First-principles data

Calculations on Pt6ZnSn in P4/mmm (+2.4% uniaxial strain along [001], other dimensions held) with PBE yield a ⟨d_NN⟩ of 2.798 Å, a smallest first-neighbour distance of tin of 2.824 Å and a longest Sn bond length in the first coordination shell of 2.885 Å.
With PBEsol, we obtain for Ge3 N8 Sn3 in R3 (remark: doubtful) a hole effective mass (harmonic mean over directions) of 1.833 m_e.
Calculations on C1 Mo1 Sn1 Ti1 in Pmm2 (external pressure of 6 GPa) with SevenNet-l3i5 (machine-learned potential) yield a cell volume per atom of 16.9 Å^3/atom.
Calculations on Ge1 Si1 Sn2 in R3m (+1.2% biaxial strain parallel to (0001)) with LDA yield a strain energy of 3.149 meV/atom and a ⟨σ_∥⟩ (tension positive) of 1.567 GPa.
Calculations on Au3 Co1 Cu2 Sn6 in P-3m1 with MACE-MPA-0 (machine-learned potential) yield a cell volume per atom of 21.1 Å^3/atom.
With PBE, we obtain for Cr1 O6 W1 in Fm-3m (remark: doubtful) a cell volume per atom of 12.9 Å^3/atom.
Calculations on Al1 Ga1 N2 in R3m with GW (G0W0@PBE) yield a calculated E_g (direct) of 4.089 eV.
Calculations on Ge1 N8 Si5 in Pm (uniaxially strained by +1% along [100]) with GFN1-xTB (tight binding) yield a hole effective mass (harmonic mean over directions) of 1.851 m_e, a strain energy of 0.721 meV/atom and an axial stress under uniaxial loading (tensile positive) of 2.017 GPa.
Calculations on Hg3 S2 Se1 in P-3m1 (in the Pb3S2Se lattice) with PBE yield an electronic DOS in a window of about ±0.2 eV centered on the Fermi energy of 0.576 states/eV per atom.
Calculations on Na2ZnO2 in Ibam with LDA yield an effective mass of electrons of 0.29 m_e.
With LDA, we obtain for Cs2 I2 Ni3 P2 in Fmm2 (+1% biaxial strain parallel to (100)) a calculated E_g (direct) of 1.269 eV.
With PBE, we obtain for alpha-bismuth ferrite (external pressure of 3 GPa) (remark: doubtful) a calculated E_g (direct) of 0.967 eV.
Calculations on Al3 Mo1 in I4/mmm with r2SCAN (remark: without LO-TO splitting) yield a highest phonon wavenumber at q = 0 (without LO–TO splitting) of 388 1/cm.
Calculations on Cs3 Cu1 F5 in P4/mbm (uniaxially strained by +1.5% along [110]) with r2SCAN yield a cell volume per atom of 22.6 Å^3/atom.
Calculations on lithium bismuthate (LiBiO3) in R-3c with PBE yield a cell volume per atom of 12.4 Å^3/atom.
With MACE-MPA-0 (machine-learned potential), we obtain for C2 Li1 Na1 in C2/c (-0.75% biaxial strain parallel to (001)) a strain energy of 0.455 meV/atom and a ⟨σ_∥⟩ (tension positive) of -0.679 GPa.
With SevenNet-l3i5 (machine-learned potential), we obtain for In2Ga3AlSb6 in Cm a Θ_D (elastic) of 183.1 K.
With GW (G0W0@PBE), we obtain for YInN2 in P3m1 a calculated E_g (direct) of 1.205 eV.
With MACE-MPA-0 (machine-learned potential), we obtain for HfCr5CN5 in P3m1 a G_Hill of 120.6 GPa, an isotropic Young's modulus in the Voigt–Reuss–Hill (VRH) scheme of 312.1 GPa, a c11 of 364.4 GPa, a c12 of 137.9 GPa, a c13 of 202.1 GPa and a c33 of 516.8 GPa.
With SevenNet-0 (machine-learned potential), we obtain for B1 Hf1 Ir6 Zr1 in P4mm a c44 of 55.03 GPa.
With PBE, we obtain for Al2 N3 Y1 in Immm a hole effective mass (harmonic mean over directions) of 0.403 m_e.
With PBE, we obtain for VMnFe4 in P-6m2 (on the lattice of NbMnFe4) (remark: doubtful) a ⟨d_NN⟩ of 2.480 Å and a V-site bond length averaged over the 16 nearest neighbours of 2.823 Å.
With PBEsol, we obtain for Pt2Al9 in P21/c a cell volume per atom of 16.3 Å^3/atom.
With PET-OMat-S (machine-learned potential), we obtain for Fe1 N1 O2 Sr1 in P4/mmm a lowest zone-center optical phonon frequency (negative if imaginary) of 124.0 1/cm.
With PBEsol, we obtain for Co2 Ge6 Mn3 Ni1 in Cmmm a magnetic moment of 0.40 Bohr magnetons per atom.
Calculations on Hf3Nb5N8 in Pmm2 with PET-OMat-S (machine-learned potential) yield a K_0 of 295 GPa.
Calculations on Au1 Ga1 H4 in Cmmm with PBE+D3(BJ) (remark: doubtful) yield a cell volume per atom of 11.0 Å^3/atom.
Calculations on SnGeSi in Pmm2 (-1.5% uniaxial strain along [001]) with GFN1-xTB (tight binding) yield a strain energy of 0.818 meV/atom and an axial stress under uniaxial loading (tensile positive) of -0.718 GPa.
With PET-MAD-S 1.6 (machine-learned potential), we obtain for Ge1 Hf1 Si1 Zr1 in Pmm2 (remark: without LO-TO splitting) a highest phonon wavenumber at q = 0 (without LO–TO splitting) of 336 1/cm.
With PBE, we obtain for As1 In8 N7 in Cm (+1% biaxial strain parallel to (100)) an electronic DOS in a window of about ±0.4 eV centered on the Fermi energy of 0.058 states/eV per atom, a strain energy of 1.963 meV/atom and a ⟨σ_∥⟩ (tension positive) of 1.857 GPa.
With PBE, we obtain for rock salt boron arsenide a calculated VBM–CBM gap of 0.00 eV. Experimentally, BAs (cubic (zinc blende), F-43m) has a band gap of 1.82 eV (single crystal, 300 K, UV-visible absorption).
With PBE+D4, we obtain for Al1 Ga3 In1 Sb5 in Imm2 (-1.2% biaxial strain parallel to (001)) a ⟨σ_∥⟩ (tension positive) of -0.963 GPa.